Calculations on ReMoN2O2 in #7 with LDA yield a D(E) averaged from about 0.4 eV below to about 0.4 eV above EF of 0.326 states/eV per atom. With GGA-PBEsol, we obtain for ZrNi6Ge3Si3 in #187 a calculated density of 7.555 g/cm³, an average nearest-neighbor distance of 2.403 Å, a cell length a of 4.971 Å, a lattice constant c of 7.658 Å and a Zr-site bond length averaged over the 20 nearest neighbours of 2.997 Å. With MACE-MPA-0+D3(BJ) (machine-learned potential), we obtain for rhombohedral Al4C3 in R-3m (+3% biaxial strain in the (11-20) plane) a strain energy of 19.54 meV atom⁻¹ and a direction-averaged in-plane stress σip (positive for tension) of 8.849 GPa. With GGA-PBEsol, we obtain for vacancy-ordered double perovskite Rb2PtCl6 (remark: without LO-TO splitting) a highest optical phonon frequency at Γ of 339 cm-1. Calculations on PdNi6Al in #123 with PET-OMat-S (machine-learned potential) yield a formation energy of -0.19 eV per atom. With B3LYP, we obtain for PbTiN2 in P4/nmm (-3.6% biaxial strain in the (100) plane) a computed band-gap energy of 1.23 eV. Calculations on CuGaTe2 in #12 with r²SCAN yield a calculated density of 7.138 g/cm³, an average nearest-neighbor distance of 2.798 Å, a cell length a of 6.946 Å, a b of 4.006 Å, a lattice constant c of 6.895 Å and a β (conventional cell) of 109.6 degrees. In experiments on CuGaTe2 (chalcopyrite, I-42d), the density is 5.95 g/cm³ (298 K). Calculations on MoMnNi2 in P4/mmm with GGA-PBE (remark: not the ground state; without LO-TO splitting) yield a highest optical phonon frequency at Γ of 254 cm-1. With LDA, we obtain for Ag6InSn in #123 (+3% equibiaxial strain in (001), other strain components zero) (remark: doubtful) a strain energy of 21.05 meV atom⁻¹. With PET-MAD-S 1.6 (machine-learned potential), we obtain for Na6ZnTl2 in #12 (remark: doubtful) a lowest zone-center optical phonon frequency (negative if imaginary) of 28.11 cm-1. With r²SCAN, we obtain for HfTa2NbN4 in P-6m2 (P-6m2 order with 40% unlike pairs) a computed band-gap energy of 0.00 eV. Calculations on BaSrZr2O6 in #123 ((001) in-plane biaxial strain of +2.4%) with GGA-PBEsol yield a strain energy of 17.34 meV atom⁻¹ and a direction-averaged in-plane stress σip (positive for tension) of 7.919 GPa. With r²SCAN+rVV10, we obtain for rhombohedral CrBr3 ((0001) in-plane biaxial strain of -1%) a magnetic moment per atom of 0.75 μB per atom. Experiment gives unstrained CrBr3 (R-3) a saturation moment per atom of 0.7725 μB (SQUID magnetometry). Calculations on SiO2 in P6222 (-4.5% uniaxial strain along [1-100]) with GGA-PBEsol yield a cell length a of 4.924 Å, a lattice constant c of 5.692 Å, a calculated density of 2.442 g/cm³, an average nearest-neighbor distance of 1.612 Å, a shortest O–X distance (X in the first shell) of 1.610 Å and a distance from O to its farthest first-shell neighbor of 1.617 Å. Measurements on unstrained SiO2 (β-quartz, P6222) find a = 5.01, c = 5.47 Å (high-temperature phase) and a density of 2.53 g/cm³. Calculations on GeC in #156 with r²SCAN+D3(BJ) (remark: without LO-TO splitting) yield a highest optical phonon frequency at Γ of 799 cm-1. Calculations on ScAg2 in #191 (3 GPa) with GGA-PBEsol yield an average volume per atom of 17.8 Å³ per atom. With GGA-PBE, we obtain for GeSi5N8 in I-4 (+3% biaxial strain in the (110) plane) an average volume per atom of 10.5 Å³ per atom. With GFN1-xTB (tight binding), we obtain for GeSi7 in R3 (+1.6% biaxial strain in the (0001) plane) an average volume per atom of 20.9 Å³ per atom. With GGA-PBEsol, we obtain for YAlO3 in #155 ([1-100] axis strained uniaxially by -1.2%) a computed Eg (direct) of 4.360 eV. Calculations on Be3La2P4 in #187 ((0001) in-plane biaxial strain of -0.75%) with PBE+D3 (remark: doubtful) yield a lowest zone-center optical phonon frequency (negative if imaginary) of -39.35 cm-1. Calculations on Pt3Cd3In2 in #25 ([010] axis strained uniaxially by -1%) with GGA-PBE yield a cell length a of 4.863 Å, a b of 6.073 Å, a lattice constant c of 5.119 Å, a calculated density of 12.65 g/cm³, an average nearest-neighbor distance of 2.857 Å and a shortest Cd–X distance (X in the first shell) of 2.880 Å. With GGA-PBE, we obtain for Nb2WVO8 in C2/m (-0.8% biaxial strain in the (100) plane) (remark: not the ground state) a computed band-gap energy of 0.00 eV. Calculations on a 2D sheet of Re3S4Se2 with SCAN yield a D(E) averaged from about 0.2 eV below to about 0.2 eV above EF of 0.355 states/eV per atom. Calculations on NbTaSi2 in #38 with GGA-PBE yield a D(E) averaged from about 0.2 eV below to about 0.2 eV above EF of 0.387 states/eV per atom and a Fermi-surface average of vF of 6.794 10⁵ m/s. Calculations on fcc Co with LDA yield a magnetic moment per atom of 1.59 μB per atom. When it is measured, the saturation moment per atom is 1.7 μB (close-packed cubic). With SevenNet-0 (machine-learned potential), we obtain for Pd3Au2CoSn2 in #25 (remark: not the ground state) a formation energy of -0.21 eV per atom. Calculations on ZrSi7C8 in #156 with GGA-PBEsol yield a computed band-gap energy of 0.76 eV. Calculations on NbMoS2Se2 in #187 with r²SCAN+D3(BJ) yield a formation energy of -1.01 eV per atom. Calculations on Li2TaOsO6 in #146 with GGA-PBE yield an average volume per atom of 10.6 Å³ per atom. With GGA-PBE, we obtain for Mn6IrCoN2 in #225 a formation energy of -0.13 eV per atom. With GGA-PBE, we obtain for PbTiO2S in #123 a formation energy of -1.73 eV per atom. With r²SCAN, we obtain for chalcopyrite CdGeAs2 in I-42d a cell length a of 5.984 Å, a lattice constant c of 11.30 Å, a calculated density of 5.494 g/cm³, an average nearest-neighbor distance of 2.498 Å, a shortest As–X distance (X in the first shell) of 2.447 Å and a distance from As to its farthest first-shell neighbor of 2.649 Å. As measured, it has a = 5.943 Å and a density of 5.6 g/cm³ (crystalline state).